Li<sub>8</sub>HfO<sub>6</sub> (R-3); MACE-MPA-0 (machine-learned potential); volume: 9.1 Å³/atom
TaNbSe<sub>5</sub> (P2/m); MACE-MPA-0 (machine-learned potential); volume: 29.5 Å³/atom
anatase TiO<sub>2</sub> (I4<sub>1</sub>/amd), (110) biaxial strain, ε = +0.5%; PET-OMAD-S (machine-learned potential); volume: 11.3 Å³/atom; vs experiment: unstrained TiO2 (I41/amd): volume = 11.35 Å³/atom (298 K, diffraction)
CuF<sub>2</sub> (Pbca), [100] axis strained uniaxially by +0.5%; r2SCAN+rVV10; volume: 10.7 Å³/atom; vs experiment: unstrained CuF2 (P21/c): volume = 11.57 Å³/atom (diffraction)
Mg<sub>2</sub>SnSiO<sub>6</sub> (R3), [0001] axis strained uniaxially by +1.2%; rigid-ion Morse (force field); volume: 10.4 Å³/atom
TaSbO<sub>5</sub> (C2/m); DFT-PBE; volume: 14.1 Å³/atom
NaNbO<sub>3</sub> (R3m); DFT-PBE; volume: 12.7 Å³/atom; vs experiment: NaNbO3 (Pbcm): volume = 11.92 Å³/atom (diffraction)
HfTa (Pm-3m); DFT-PBE; volume: 20.0 Å³/atom
rock salt TiN (Fm-3m), [110] axis strained uniaxially by -0.75%; GFN1-xTB (tight binding); volume: 9.1 Å³/atom; vs experiment: unstrained TiN (Fm-3m): volume = 9.51 Å³/atom (diffraction)
WMo3N4 (C2/m), +2.4% biaxial strain in the (100) plane; DFT-PBEsol; volume: 10.2 Å³/atom
Al<sub>4</sub>ZrC<sub>4</sub> (P-3m1), [1-100] axis strained uniaxially by +2%; DFT-r2SCAN; volume: 11.9 Å³/atom
Mg3Ni3As4 (P-43m); AM05; volume: 18.1 Å³/atom
hcp Mg (P6<sub>3</sub>/mmc), pressure: 3 GPa; MEAM (force field); volume: 21.6 Å³/atom; vs experiment: Mg (P63/mmc) at ambient pressure: volume = 23.24 Å³/atom (diffraction)
YAl4BN6 (P3m1); DFT-PBEsol; volume: 10.8 Å³/atom
Li<sub>5</sub>PS<sub>4</sub>Cl<sub>2</sub> (Amm2), (001) biaxial strain, ε = -0.5%; PET-OMAD-S (machine-learned potential); volume: 17.9 Å³/atom
MnNiV2O7 (C2); DFT-PBE (remark: not the ground state); volume: 12.2 Å³/atom
Ga<sub>2</sub>ScInN<sub>4</sub> (P2/m); MACE-MPA-0 (machine-learned potential); volume: 11.0 Å³/atom
Sn5SiGe6 (P3m1); MS2; volume: 27.4 Å³/atom
HfSn<sub>3</sub>S<sub>8</sub> (R-3m), (0001) biaxial strain, ε = +1%; PET-OMAD-S (machine-learned potential); volume: 23.2 Å³/atom
Heusler MnPd<sub>2</sub>Ge (Fm-3m), (001) biaxial strain, ε = +1.5%; DFT-PBEsol; volume: 14.4 Å³/atom
CdMnFeO<sub>4</sub> (Pnma); PBE+U; volume: 11.0 Å³/atom
alpha-WP<sub>2</sub>; PET-OMat-S (machine-learned potential); volume: 14.9 Å³/atom; vs experiment: volume = 14.60 Å³/atom (diffraction)
Na<sub>3</sub>Sb (Pmm2), [010] axis strained uniaxially by +2.4%; DFT-r2SCAN; volume: 28.6 Å³/atom; vs experiment: unstrained Na3Sb (P63/mmc): volume = 29.48 Å³/atom (diffraction)
ZrNi<sub>3</sub> (Pm-3m); AM05; volume: 12.6 Å³/atom; vs experiment: ZrNi3 (P63/mmc): volume = 13.13 Å³/atom (diffraction)
Sc (R-3m); MACE-MPA-0 (machine-learned potential); volume: 24.4 Å³/atom; vs experiment: Sc (P63/mmc): volume = 24.97 Å³/atom (diffraction)
Ga2TeSe (P-3m1); PBE+D3(BJ); volume: 27.3 Å³/atom
SrTiO3 (P4mm); DFT (LDA); volume: 11.5 Å³/atom; vs experiment: SrTiO3 (Pm-3m): volume = 11.91 Å³/atom (diffraction)
FeCo2Te4 (C2/m), at 5 GPa; MACE-MPA-0 (machine-learned potential); volume: 18.8 Å³/atom
La<sub>2</sub>Mg<sub>17</sub> (R-3m); DFT-PBEsol; volume: 24.3 Å³/atom; vs experiment: La2Mg17 (P63/mmc): volume = 25.05 Å³/atom (diffraction)
Sr2SnTiO6 (I4/m); MACE-MPA-0+D3(BJ) (machine-learned potential); volume: 12.7 Å³/atom
NbWGeSi<sub>3</sub> (Cm); LAK; volume: 14.6 Å³/atom
In<sub>2</sub>GaP<sub>2</sub>Bi (P3m1); DFT (LDA); volume: 26.6 Å³/atom